* ordered Ba0.5Ca0.5ZrO3 (#38): GGA-PBEsol (remark: doubtful) directionally averaged hole effective mass (harmonic mean) 1.830 m₀
* LaInPb (#109): GGA-PBE atomic volume 32.6 Å³/atom
* Cs2AgGaCl6 (#164), under uniaxial strain of +2.4% in the [0001] direction, other dimensions fixed: PBE+D3(BJ) (remark: doubtful) directionally averaged hole effective mass (harmonic mean) 4.127 m₀
* Ba3Ti3O8 (#12), -1% uniaxial strain parallel to [100]: GGA-PBE net spin moment 0.14 μB/atom
* cubic HfO2 (#225): PET-MAD-S 1.6 (machine-learned potential) GH 117.1 GPa, VRH Young's modulus 306.8 GPa, elastic stiffness c11 581.3 GPa, elastic stiffness c12 112.2 GPa, elastic stiffness c44 70.64 GPa, Poisson's ratio νH in the Hill approximation 0.310 [measured: HfO2 (P21/c): shear modulus = 109.2 GPa (powder, sonic resonance at room temperature); HfO2 (monoclinic, P21/c): Young's modulus = 240 GPa (298 K); HfO2 (phase not stated): Poisson's ratio = 0.25 (bulk value)]
* niggliite (PtSn), -1% uniaxial strain parallel to [11-20]: MACE-MPA-0 (machine-learned potential) (remark: without LO-TO splitting) ω_max(Γ) 162 1/cm
* 27R-SiC, +1.5% uniaxial strain parallel to [0001]: HSE calculated lowest direct bandgap 4.188 eV [measured: unstrained SiC (cubic, F-43m): smallest direct gap = 6.0 eV (300 K)]
* TbFe4B (P6/mmm): GGA-PBE lattice constant a 5.065 angstrom, c-axis length 7.035 angstrom
* Cu3SbSe4 (#160), 1.5 GPa: PBE+D3(BJ) atomic volume 22.3 Å³/atom [measured: Cu3SbSe4 (I-42m) at ambient pressure: volume = 22.59 Å³/atom (diffraction)]
* zincblende MgSe: r²SCAN calculated band-gap energy 3.34 eV [measured: band gap = 4.0 eV (zincblende)]
* MgCr2O4 (#141), +3% (001) biaxial strain: r²SCAN lattice constant a 6.103 angstrom, c-axis length 7.908 angstrom, crystallographic density Dx 4.336 g/cm^3, average nearest-neighbour interatomic distance 1.988 angstrom, minimum first-shell coordination distance d_min of Mg 1.986 angstrom, longest Mg bond length in the first coordination shell 1.986 angstrom [measured: unstrained MgCr2O4 (I41/amd): a = 5.896, c = 8.321 Å (10 K, high-resolution neutron powder diffraction); unstrained MgCr2O4 (spinel, Fd-3m): density = 4.414 g/cm³ (calculated from cell)]
* HfMo (#65): r²SCAN atomic volume 18.2 Å³/atom
* InAl2As2P (#156): HSE03 calculated band-gap energy 1.45 eV
* rocksalt InAs (#225): PET-MAD-S 1.6 (machine-learned potential) (remark: without LO-TO splitting) ω_max(Γ) 105 1/cm [measured: InAs (F-43m): highest zone-centre phonon = 221.8 cm⁻¹ (polycrystal, 295 K, micro-Raman)]
* ordered InSe0.5S0.5 (#6), Pm-ordered, unlike-pair fraction 56%: r²SCAN+rVV10 (remark: doubtful: it includes the strain energy of another functional's geometry) configurational energy relative to the ordered Pm structure containing 50% unlike pairs -0.824 meV/atom
* HfTa2Nb2C5 (#1), Cm site ordering: GGA-PBEsol lattice constant a 4.473 angstrom, lattice parameter b 5.479 angstrom, c-axis length 5.479 angstrom, crystallographic density Dx 11.67 g/cm^3, average nearest-neighbour interatomic distance 2.221 angstrom
* PtPdGeSi (#6), -3% uniaxial strain parallel to [100]: PET-OMat-S (machine-learned potential) atomic volume 15.9 Å³/atom
* ordered Ga0.75Al0.25N (#8), +2% (001) biaxial strain: GFN1-xTB (tight binding) energy difference ΔE with respect to the unstrained lattice 5.352 meV/atom, direction-averaged in-plane stress σip (positive for tension) 3.284 GPa
* tetragonal BaNi2As2, +2.25% (001) biaxial strain: GGA-PBEsol lattice strain perpendicular to the (001) planes -3.090 %
* ScLuO3 (#167): HSE06+D3(BJ)-ATM calculated lowest direct bandgap 4.752 eV
* MnCoO2 (#141): MACE-MPA-0 (machine-learned potential) bulk elastic modulus 154 GPa
* MoSeTe (#6): r²SCAN (remark: doubtful: it includes the strain energy of another functional's geometry) formation energy -0.51 eV per atom
* Mo3Ni (Pm-3m): PW91 electronic density of states near the Fermi level (within about 0.2 eV) 0.805 states/eV per atom, ⟨vF⟩ 5.426 10⁵ m/s
* NbV (#221), lattice parameters set to NbW values: GGA-PBEsol electronic density of states near the Fermi level (within about 0.2 eV) 1.918 states/eV per atom, ⟨vF⟩ 3.922 10⁵ m/s, highest spin magnetic moment among all atomic sites 0.000 μB
* ordered Sc0.5Al0.5N (#166), +0.5% (10-10) biaxial strain: rev-vdW-DF2 directionally averaged hole effective mass (harmonic mean) 0.482 m₀, energy difference ΔE with respect to the unstrained lattice 0.731 meV/atom, direction-averaged in-plane stress σip (positive for tension) 2.387 GPa
* Fe5Co4Pd (#123), +2% (001) biaxial strain: EAM (force field) (remark: doubtful: it relaxed to a cell whose proportions differ from the given one's by over 8%) atomic volume 11.8 Å³/atom
* KScHf2O6 (#123): GGA-PBE (remark: doubtful) directionally averaged hole effective mass (harmonic mean) 1.216 m₀
* hexagonal close-packed Ni: GGA-PBE (remark: doubtful) ⟨vF⟩ 1.918 10⁵ m/s
* LiBiO3 (#148): GGA-PBE calculated band-gap energy 1.26 eV [measured: LiBiO3 (Pccn): optical gap = 1.7 eV (diffuse reflectance)]
* NbN (#186), 3 GPa: BLYP electronic density of states near the Fermi level (within about 0.2 eV) 0.305 states/eV per atom, ⟨vF⟩ 3.205 10⁵ m/s
* Sn3N4 (#159): GGA-PBEsol frequency of the lowest Γ-point optical mode (negative values denote imaginary frequencies) 58.15 1/cm
* WNbO4 (Cmmm), +4.5% biaxial strain in the (001) plane: PET-MAD-S 1.6 (machine-learned potential) frequency of the lowest Γ-point optical mode (negative values denote imaginary frequencies) 157.7 1/cm